Sn2SSe3 [Cm], sheet, 2 layers by LDA (remark: doubtful) → E_vac − E_CBM 5.49 eV
Sc3Te4 [C2/m] by PBEsol → V/N 27.5 Å^3/atom
AgH4WNS4 [I-4], As substituting for N, 1 in 4 by HSE06+D3(BJ) → calculated width of the largest electronic gap close to EF 2.557 eV, calculated energy separation between the highest filled and lowest empty states 2.557 eV
Cu2SnS2Se [Cmc21] by PBE0 → calculated energy band gap 1.23 eV
Pt3Ag2 [P-3m1] by PET-MAD-S 1.6 (machine-learned potential) → formation energy per atom -0.04 eV atom⁻¹
La6Ir2CoAu [R3], Mn substituting for Ir (next to 1 Co and 6 La), 1 in 6 by r2SCAN+rVV10 → energy of substitution 2.37 eV
Li2AuSn2 [I41/amd], (001) surface, 4.9 Å film by BEEF-vdW (remark: doubtful) → electronic density of states near the Fermi level (within about 0.2 eV) 0.676 states/eV per atom
BiSb3Te6, film, in (010) orientation,, about 8 Å thick (on the ordered crystal's own axes) by HISS → E_vac − E_CBM 4.20 eV
Br4Cl3I [Imm2] by rev-vdW-DF2 → electron effective mass 1.34 m₀
YbB12 [Fm-3m], (001) surface, 7.5 Å film by HSE06 (remark: 4f levels left out) → calculated energy band gap 0.00 eV; vs lab value: bulk YbB12 (cubic dodecaboride, Fm-3m): band gap = 0.01 eV (single crystal, Arrhenius fit of electrical resistivity)
In2Al4P5As [P3m1] by PET-OMat-S (machine-learned potential) → VRH shear modulus G 39.03 GPa, Young's modulus (Voigt–Reuss–Hill average) 98.90 GPa, elastic stiffness constant C11 125.5 GPa, elastic stiffness constant C12 48.41 GPa, elastic stiffness constant C13 35.86 GPa, elastic stiffness constant C33 145.4 GPa
Cu2Si4TiZr [P4mm], neutral Vac_Zr defect, 32-atom cell, from the pure elements by r2SCAN+rVV10+SOC (remark: doubtful: it includes the strain energy of another functional's geometry) → formation enthalpy 4.86 eV
Cu2ErSi2 [I4/mmm] by PBEsol → cell parameter a 3.922 angstrom, unit cell dimension c 9.863 angstrom, density 7.672 g/cm³, mean nearest-neighbour (NN) spacing 2.474 angstrom, minimum interatomic distance 2.326 angstrom; vs lab value: a = 3.937, c = 9.981 Å (ThCr2Si2 type, powder, 300 K, X-ray diffraction)
Hf4RhZr [P4/mmm] by PET-OMat-S (machine-learned potential) → elastic stiffness constant C44 58.65 GPa, VRH Poisson's ratio 0.320, polycrystalline longitudinal sound velocity 3.713 km s⁻¹, polycrystalline shear wave velocity 1.912 km s⁻¹, Debye temperature derived from elastic moduli 231.8 K
Ti2Sn3SSe9 [Cm], sheet, 2 layers by HSE03 → electronic density of states near the Fermi level (within about 0.2 eV) 0.190 states/eV per atom
FeB-type GeZr, (0 0 1) face, 5.4 Å film by HSE06 (remark: doubtful: it includes the strain energy of another functional's geometry) → surface energy 1.44 J m-2